DFT results

Formula	Space group	Case	Functional	Calculated band-gap energy [eV]	measured
TaNbSe5	Imma	-	r2SCAN	0.0	-
Mg3Zn2O5	C2/m	-0.8% biaxial strain in the (001) plane	PBE+D4	2.3	-
monoclinic molybdenum(IV) telluride	-	-	r2SCAN+rVV10	0.0	MoTe2 (P21/m): band gap = 0.01 eV (film, 1 layer, Arrhenius fit of resistance near charge neutrality)
strontium tin oxide (SrSnO3)	Imma, no. 74	-	HSE03	3.2	SrSnO3 (Pnma): band gap = 4.0 eV (approximate value)